Calculated properties

Cu2GaAlO4 (Pmma), neutral Cu-on-Ga antisite, 32-atom cell by BEEF-vdW -> computed largest energy gap near the Fermi level 1.063 eV, computed energy gap between occupied and unoccupied states 0.000 eV [experiment: undoped CuAl0.5Ga0.5O2 (alloy, R-3m): band gap 2.84 eV (optical absorption)]